Computed values

Task: estimate the rev-vdW-DF2 result for SnTiS2Se2 in P-3m1.
Answer: Hill shear modulus 19.42 GPa, modulus of elasticity (Hill average) 49.27 GPa, elastic constant C11 112.5 GPa, elastic constant C12 28.70 GPa, elastic constant C13 13.89 GPa and elastic constant C33 35.25 GPa

Task: estimate the hybrid DFT (HSE06) result for CrAl3 in I4/mmm (remark: not the ground state).
Answer: magnetic moment 0.68 μB per atom

Q: What does WC give for SnSrP2O8 in C2/m (remark: doubtful)?
A: The hole eff. mass (directional harmonic avg.) is 2.056 m_0.

Measurements on ZrO2 (P21/c) find a volume of 11.74 Å³/atom (diffraction).
Q: What does DFT (LDA) give for orthorhombic-I ZrO2 in Pbca?
A: The cell volume per atom is 10.9 Å³/atom.

Experimentally, ZnSiO3 (C2/c) has a volume of 11.05 Å³/atom (diffraction).
Q: What does rigid-ion Morse (force field) give for ZnSiO3 in Amm2?
A: The cell volume per atom is 12.7 Å³/atom.

Q: What does DFT (r2SCAN) give for MgMnNi2C (magnesium manganese nickel carbide) in P4/mmm (remark: not the ground state; doubtful)?
A: The cell volume per atom is 11.6 Å³/atom.

Q: What does DSH+SOC give for MgPb3Se2Te2 in R3m?
A: The calculated direct gap Eg,dir is 0.461 eV.

Task: estimate the hybrid DFT (HSE06) result for Mg2BaSeS2 in Immm (uniaxial strain ∥ [001]: -3%).
Answer: calculated direct gap Eg,dir 2.886 eV

Q: What does DFT (PBEsol) give for Ga5AgS8 (gallium silver sulfide) in F-43m (constrained to the Sc5AgS8 lattice)?
A: The density of states within about 0.4 eV of the Fermi energy is 0.274 states/eV per atom.

Task: estimate the MS2 result for gamma-MoC in P-6m2 (+1% biaxial strain in the (10-10) plane).
Answer: density of states within about 0.2 eV of the Fermi energy 0.202 states/eV per atom, Fermi velocity averaged over the Fermi surface 5.560 10⁵ m/s, strain energy per atom 4.899 meV per atom and average in-plane stress (tensile positive) 7.849 GPa

Q: What does DFT (r2SCAN) give for NbMnRuIr in F-43m (-0.5% biaxial strain in the (111) plane)?
A: The cell volume per atom is 15.0 Å³/atom.

Task: estimate the DFT (r2SCAN) result for VTaGe4 (vanadium tantalum germanide) in C2/m.
Answer: softest optical mode frequency at q = 0 (negative if unstable) 131.8 1/cm

Q: What does EV93 give for Fr2CsScF6 in I4/m?
A: The electron band mass is 0.44 m_0.

Task: estimate the MACE-MPA-0 (machine-learned potential) result for Ba3Cu2Cd2As4 (barium copper cadmium arsenide) in P-3m1.
Answer: Hill shear modulus 27.29 GPa, modulus of elasticity (Hill average) 69.05 GPa, elastic constant C11 92.98 GPa, elastic constant C12 33.51 GPa, elastic constant C13 30.37 GPa and elastic constant C33 70.94 GPa

In the lab, unstrained Li2O (Fm-3m) shows a band gap of 8.0 eV.
Q: What does DFT (r2SCAN) give for Li2O (lithium oxide) in Fm-3m (uniaxial strain ∥ [110]: +1.6%)?
A: The calculated band-gap energy is 5.67 eV.

Task: estimate the DD-RSH-CAM result for CsRb2Mg3H9 in R3m.
Answer: calculated band-gap energy 5.09 eV